Simulation summary

orthorhombic TbCuZn in Imm2, No. 44 by r2SCAN => atomic volume 18.6 Å^3/atom
orthorhombic AgCoTiS4 in Imma, No. 74 by r2SCAN => magnetic moment 0.00 Bohr magnetons per atom
anhydrite-type sodium perchlorate by r2SCAN0 => theoretical smallest valence-to-conduction band separation at the same k-point 9.74 eV, ρ 2.61 g/cm3, signed distance to the hull of all other phases (positive above) 100 meV atom⁻¹ [experimental value: density 2.52 g/cm³ (298 K)]
Cs2CuSbBr6 in Fm-3m by HSEsol => theoretical smallest valence-to-conduction band separation at the same k-point 2.38 eV, ρ 4.87 g/cm3, signed distance to the hull of all other phases (positive above) 33 meV atom⁻¹
tetragonal Ba2Mn2CuAlP4 in P42/nmc, No. 137 by r2SCAN => highest magnetic moment on any atom 3.65 Bohr magnetons, saturation magnetic polarisation Js 0.00 T, energy of the lowest non-ferromagnetic order relative to the ferromagnetic state -524 meV per magnetic atom
montroydite (mercuric oxide) in Pnma, No. 62 by r2SCAN+rVV10 => formation energy -0.38 eV/atom [experimental value: formation enthalpy -91 kJ/mol (298 K, Kubaschewski thermochemical tables)]
triclinic Li2Y2MoO5 in P-1, No. 2 by r2SCAN+U => highest magnetic moment on any atom 2.12 Bohr magnetons, saturation magnetic polarisation Js 0.00 T
Pr2FeCrO6 in P21/c by r2SCAN => atomic volume 11.8 Å^3/atom